Calculated properties

## W$_3$VC$_2$N$_2$ [R-3m]
DFT-PBEsol results
calculated band gap E$_g$: 0.0 eV

## Ca$_2$RhPt$_3$ [R-3m]
PET-OMat-S (machine-learned potential) results
ΔE$_f$: -0.8 eV/atom

## Cd$_3$SbClI$_2$ [Pm]
EV93 results
conduction-band effective mass: 0.20 m₀

## In6GaAlP8 [R3m]
HISS+SOC results
calculated direct gap E$_g$,dir: 1.747 eV

## ordered Ta$_{0.5}$Nb$_{0.5}$W [F-43m], fixed TaW$_2$Mo cell
LAK results
remark: doubtful
⟨v$_F$⟩: 6.552 10⁵ m/s

## Sr$_2$PdPtSb$_2$ [Pc], fixed Sr$_2$PdPtAs$_2$ cell
DFT (r2SCAN) results
average distance from each atom to its closest neighbor: 2.755 Å
avg. NN distance at the Sb site (3 neighbors): 2.496 Å

## Cu$_2$HgGeS$_2$Te$_2$ [Fmm2]
DFT (r2SCAN) results
calculated band gap E$_g$: 0.0 eV

## Zr3SiO [Cmcm]
hybrid DFT (HSE06) results
D(E) averaged from about 0.2 eV below to about 0.2 eV above E$_F$: 0.260 states/eV per atom

## CuS [P42/mmc]
MACE-MPA-0 (machine-learned potential) results
mean atomic volume: 18 Å³/atom
observed: CuS (P63/mmc): volume = 17.01 Å³/atom (diffraction)

## SrPdF$_6$ [Fm-3m]
hybrid DFT (HSE06) results
K$_0$: 51 GPa

## SrFeCoSi$_2$ [I-4m2]
HISS results
calculated band gap E$_g$: 0.0 eV

## LaAuN [P4/nmm]
optPBE-vdW results
calculated band gap E$_g$: 0.0 eV

## K2ClBr [P4/mmm]
DFT (r2SCAN) results
calculated band gap E$_g$: 5.4 eV

## TaPd2Ni [P4/mmm], -1.2% biaxial strain in the (001) plane
HSE03 results
mean atomic volume: 14 Å³/atom

## MnGaSn [I4mm], +1.5% (001) biaxial strain
DFT (LDA) results
D(E) averaged from about 0.4 eV below to about 0.4 eV above E$_F$: 0.786 states/eV per atom
largest single-site spin moment (m$_{max}$): 3.028 Bohr magnetons

## GaSb$_4$P$_2$As$_3$ [Imm2]
DFT-PBEsol results
remark: without LO-TO splitting
highest Γ-point phonon frequency: 334 cm-1

## Ag2CdZrSe2Te2 [Fmm2]
PET-OMAD-S (machine-learned potential) results
remark: without LO-TO splitting
highest Γ-point phonon frequency: 260 cm-1

## MoWFe6Si4 [I4/mmm]
rev-vdW-DF2 results
ΔE$_f$: -0.4 eV/atom

## LiLaSTe [P3m1]
DFT (r2SCAN) results
lowest Γ-point phonon frequency excluding acoustic modes (imaginary reported as negative): 85.58 cm-1

## NiAs-type SnCu [P63/mmc], +2% biaxial strain in the (0001) plane
rev-vdW-DF2 results
lowest Γ-point phonon frequency excluding acoustic modes (imaginary reported as negative): 100.5 cm-1

## CuAgIn2Se2Te2 [P1], +2.25% shear strain between [010] and [100]
BEEF-vdW results
ΔE vs. the undeformed cell: 1.013 meV atom⁻¹
stress in shear: 0.465 GPa

## InAl$_2$P$_2$Bi [I-4m2]
CAM-B3LYP results
calculated band gap E$_g$: 3.8 eV

## Rb3Ag3Sb2 [R-3m]
PET-OMat-S+D3(BJ) (machine-learned potential) results
lowest Γ-point phonon frequency excluding acoustic modes (imaginary reported as negative): 39.29 cm-1

## Sc$_6$As$_2$PSb$_3$ [C2/m]
HSE12 results
mean atomic volume: 22 Å³/atom

## Mg$_2$Ge$_2$PBi$_3$ [C2]
r²SCAN+rVV10 results
mean atomic volume: 30 Å³/atom

## HfCo$_3$Zn$_2$ [P4/mmm]
DFT (r2SCAN) results
remark: doubtful; without LO-TO splitting
highest Γ-point phonon frequency: 222 cm-1

## Cd$_5$HgSe$_4$Te$_2$ [P3m1], uniaxial [11-20] strain of +4.5%, laterally clamped
DFT-PBEsol results
lowest Γ-point phonon frequency excluding acoustic modes (imaginary reported as negative): 18.45 cm-1

## Sr$_2$Au$_2$ZnSi$_5$ [Amm2]
DFT (LDA) results
mean atomic volume: 19 Å³/atom

## ordered Mg$_{0.5}$Hg$_{0.5}$Se [P-4m2], +1.2% (001) biaxial strain
DFT (r2SCAN) results
strain perpendicular to the (001) plane: -1.840 %

## ordered Mg$_{0.2}$Hg$_{0.4}$Zn$_{0.4}$Se [I-4m2]
vdW-DF-C09 results
harmonic mean of the directional hole effective masses: 0.139 m₀

## Al$_2$BN$_2$P [Imm2]
PBEsol0 results
calculated direct gap E$_g$,dir: 2.963 eV

## ordered Al$_{1.5}$Ga$_{0.5}$Se$_3$ [Cm]
DFT-PBEsol results
conduction-band effective mass: 0.38 m₀